Calculated properties

formula, space group, case, method, remark, result, experiment
orthorhombic Ta4WMo3, No. 69, -, r²SCAN-L, doubtful: it includes the strain energy of another functional's geometry, total energy with respect to the Pmmm-ordered phase 0.562 meV/atom, -
tetragonal Th2FeSnN2As2, No. 115, -, MACE-MPA-0 (machine-learned potential), -, heat of formation -0.91 eV/atom, -
cubic Cs2KCrF6, No. 225, -, r2SCAN, -, magnetization M 0.30 μ_B/atom, -
trigonal CoAu2SnIn, No. 156, (10-10)-layered antiferromagnetic order, r2SCAN, -, DOS within ~0.4 eV of E_F 0.418 states/eV per atom; largest local spin magnetic moment μ_spin 1.558 μB, -
monoclinic C4H10F4GeS2, No. 14, 1.5 GPa, PBEsol+D3(BJ), doubtful, conduction-band effective mass 3.32 m_e, -
cubic PdSbSe, No. 198, -, MACE-MPA-0 (machine-learned potential), -, V/N 21.8 Å³ per atom, volume 21.08 Å³/atom (diffraction)
monoclinic La4AgZn2Al, No. 5, -, BEEF-vdW, -, calculated band gap E_g 0.00 eV, -
rhombohedral Hf2ReMn3, No. 166, -, vdW-DF-C09, -, DOS within ~0.2 eV of E_F 0.831 states/eV per atom; spin polarization around the Fermi energy 29.31 %; largest local spin magnetic moment μ_spin 1.204 μB, -
tetragonal Ti2WAl, No. 123, -, PBEsol, -, heat of formation -0.29 eV/atom, -
monoclinic TlH2N, No. 11, (001) in-plane biaxial strain of +1.5%, r²SCAN+rVV10, doubtful: a label or description may not fit the structure that was computed, V/N 13.5 Å³ per atom, -
orthorhombic Ag2HgGeS2Se2, No. 42, -, SevenNet-0 (machine-learned potential), without LO-TO splitting, highest Γ-point phonon frequency 327 cm⁻¹, -
tetragonal W5P4, No. 87, -, PET-OMAD-S (machine-learned potential), -, heat of formation -0.36 eV/atom, -